Relaxed structures from a DFT study of Na on C's site in Si2CN4 (Aea2)

They can include metastable forms and reference structures, such as a clean host or a free molecule. Learned potentials proposed many of the starting structures, and made any amorphous part.

A periodic cell (C11N48NaSi24, charge +1), relaxed in HSE06:
84
Lattice="10.9346 0 0 5.4673 -6.963 -7.2743 5.4673 6.963 -7.2743" pbc="T T T"
C 16.406 -0.03 -14.31
Na 10.771 0.49 -11.964
N 13.865 -1.23 -11.923
N 19.357 -1.17 -11.865
C 13.643 -0.058 -11.919
C 19.125 0.007 -11.92
N 13.328 1.107 -11.866
N 19.042 1.206 -11.925
Si 7.678 -4.171 -9.723
Si 13.147 -4.173 -9.702
Si 10.404 -2.857 -9.689
Si 15.87 -2.828 -9.73
Si 11.455 2.815 -9.686
Si 16.911 2.806 -9.706
Si 8.709 4.134 -9.695
Si 14.191 4.132 -9.709
N 16.288 -1.209 -9.497
C 16.387 -0.012 -9.507
N 11.069 1.165 -9.476
N 16.487 1.183 -9.477
N 10.773 -1.215 -9.398
C 10.929 -0.028 -9.398
N 11.626 -3.818 -8.955
N 17.092 -3.802 -8.977
N 8.887 -3.208 -8.953
N 14.358 -3.176 -8.965
N 7.502 3.135 -8.965
N 12.971 3.163 -8.958
N 10.231 3.769 -8.956
N 15.708 3.797 -8.958
Si 11.471 -4.179 -7.278
Si 6.009 -4.104 -7.31
Si 8.733 -2.854 -7.277
Si 14.198 -2.814 -7.292
Si 7.653 2.77 -7.289
Si 13.134 2.808 -7.28
Si 10.391 4.121 -7.276
Si 15.875 4.193 -7.273
N 5.62 -5.888 -6.982
N 11.155 -5.813 -6.999
N 8.337 -1.241 -7
N 13.917 -1.18 -7.006
C 8.156 -0.055 -7.045
C 13.705 0 -7.046
N 7.966 1.128 -7.044
N 13.499 1.179 -7.039
N 10.725 5.754 -7.012
N 7.511 -3.845 -6.532
N 12.974 -3.762 -6.536
N 10.239 -3.226 -6.533
N 15.699 -3.237 -6.521
N 6.154 3.174 -6.527
N 11.616 3.157 -6.539
N 8.886 3.715 -6.539
N 14.345 3.783 -6.529
Si 13.129 -4.119 -4.864
Si 10.389 -2.846 -4.862
Si 5.987 2.801 -4.855
Si 11.471 2.78 -4.867
Si 8.735 4.077 -4.872
Si 14.197 4.133 -4.858
Si 7.66 -4.186 -4.848
Si 4.933 -2.82 -4.849
N 5.374 -1.212 -4.618
N 10.707 -1.21 -4.616
C 5.471 -0.014 -4.632
C 10.93 -0.032 -4.631
N 11.153 1.145 -4.603
N 5.571 1.179 -4.6
N 6.121 -3.852 -4.114
N 11.62 -3.796 -4.109
N 3.416 -3.169 -4.103
N 8.882 -3.247 -4.103
N 7.503 3.152 -4.102
N 12.977 3.185 -4.112
N 10.24 3.731 -4.117
N 4.786 3.802 -4.104
N 8.315 -1.209 -2.227
C 2.721 -0.021 -2.197
C 8.2 -0.017 -2.213
N 2.59 1.17 -2.204
N 2.858 -1.211 -2.135
N 8.077 1.176 -2.147
N 10.947 0.221 -0.499

A periodic cell (C11N48NaSi24, charge +1), relaxed in DD-RSH-CAM with forces of up to 0.12 eV/Å left:
84
Lattice="10.9346 0 0 5.4673 -6.963 -7.2743 5.4673 6.963 -7.2743" pbc="T T T"
C 16.4 -0.028 -14.339
C 19.13 -0.023 -11.95
Na 10.81 0.386 -12.034
N 13.881 -1.198 -11.913
N 19.403 -1.186 -11.943
C 13.652 -0.034 -11.944
N 13.329 1.122 -11.938
N 18.992 1.163 -11.921
Si 7.674 -4.162 -9.697
Si 13.147 -4.181 -9.691
Si 10.412 -2.867 -9.69
Si 15.86 -2.822 -9.714
Si 11.446 2.813 -9.69
Si 16.923 2.798 -9.692
Si 8.71 4.136 -9.688
Si 14.189 4.119 -9.688
N 10.758 -1.21 -9.471
N 16.202 -1.19 -9.502
C 10.927 -0.032 -9.458
C 16.39 -0.013 -9.513
N 11.084 1.151 -9.536
N 16.579 1.161 -9.489
N 11.641 -3.797 -8.934
N 17.109 -3.736 -8.949
N 8.909 -3.226 -8.938
N 14.37 -3.223 -8.939
N 7.49 3.182 -8.937
N 12.947 3.175 -8.943
N 10.218 3.743 -8.938
N 15.684 3.721 -8.931
Si 11.471 -4.182 -7.266
Si 6.016 -4.011 -7.287
Si 8.759 -2.831 -7.273
Si 14.183 -2.829 -7.278
Si 7.667 2.781 -7.276
Si 13.102 2.777 -7.277
Si 10.389 4.125 -7.269
Si 15.855 4.081 -7.252
N 8.42 -1.2 -7.054
C 8.226 -0.025 -7.084
C 13.626 -0.033 -7.086
N 8.036 1.149 -7.078
N 13.406 1.135 -7.089
N 5.632 -5.761 -6.966
N 11.141 -5.818 -7.031
N 13.838 -1.204 -7.047
N 10.726 5.762 -7.048
N 7.507 -3.752 -6.507
N 12.975 -3.789 -6.512
N 10.244 -3.235 -6.51
N 15.692 -3.18 -6.501
N 6.164 3.126 -6.506
N 11.611 3.172 -6.515
N 8.885 3.737 -6.517
N 14.343 3.683 -6.503
Si 8.734 4.102 -4.852
Si 14.196 4.097 -4.852
Si 7.663 -4.158 -4.843
Si 13.127 -4.149 -4.845
Si 4.918 -2.809 -4.828
Si 10.398 -2.842 -4.843
Si 6.003 2.782 -4.834
Si 11.459 2.782 -4.848
N 5.303 -1.198 -4.583
N 10.712 -1.202 -4.623
C 5.472 -0.018 -4.599
C 10.929 -0.03 -4.638
N 11.146 1.142 -4.617
N 5.643 1.159 -4.568
N 6.132 -3.817 -4.105
N 11.628 -3.786 -4.086
N 8.897 -3.253 -4.079
N 3.421 -3.215 -4.082
N 7.501 3.185 -4.081
N 12.959 3.193 -4.084
N 10.23 3.728 -4.094
N 4.776 3.754 -4.093
N 2.905 -1.189 -2.198
N 8.372 -1.21 -2.207
C 2.717 -0.013 -2.219
C 8.205 -0.03 -2.223
N 8.032 1.149 -2.197
N 2.533 1.165 -2.195
N 10.943 0.365 -0.482
